First-principles data

Crystal; Space group; System; experiment; Method; Result
corundum-type Mg4Ta2O9; P-3c1; -; a = 5.161, c = 14.043 Å; r²SCAN; "unit cell dimension a 5.149 angstrom; c lattice constant 14.016 angstrom"
B20 GaPd; -; -; formation enthalpy = -143.2 kJ/mol, or -0.7421 eV/atom (powder, direct synthesis calorimetry); BEEF-vdW; E_form -0.61 eV per atom
rock-salt YbS; Fm-3m; -; -; RPBE; "effective isotropic shear modulus μ 44.8 GPa; Young's modulus of a randomly oriented polycrystal 105 GPa; Poisson coefficient ν in the isotropic approximation 0.168; c11 135 GPa; c12 11.3 GPa; c13 11.3 GPa"
tetragonal Mn2BaP2; I4/mmm, tetragonal; -; -; revPBE+D3; E_form -0.84 eV per atom
CsCu2I3; Cmcm; -; -; rev-vdW-DF2; E_form -0.63 eV per atom
pyrophanite (manganese(II) titanate); -; -; ordered moment = 4.55 μB (powder, for Mn, 4.2 K, neutron diffraction); r²SCANh; spin moment at the Mn site 4.14 μB
K2Au2SnS4; P-1; on the r2SCAN+rVV10 structure; band gap = 2.78 eV; B3LYP; theoretical band-gap energy 2.98 eV
orthorhombic Ni4B3; -; -; formation enthalpy = -179.1 kJ/mol (orthorhombic, 298 K); r²SCAN+rVV10; E_form -0.29 eV per atom
α-Ta2C; P-3m1; -; Ta2C (hexagonal): cohesive energy = 8.58 eV per atom (atomization energy from thermochemical data at 298 K); r²SCAN+rVV10; energy of cohesion 8.85 eV per atom
YCrO4; I41/amd; -; volume = 13.17 Å³/atom (diffraction); HSE06; volume per atom 13.1 Å3/atom
rhombohedral thallium arsenic selenide; R3m, rhombohedral; -; -; HSE06; E_form -0.35 eV per atom
1T-chromium ditelluride; -; -; -; BEEF-vdW; E_form -0.21 eV per atom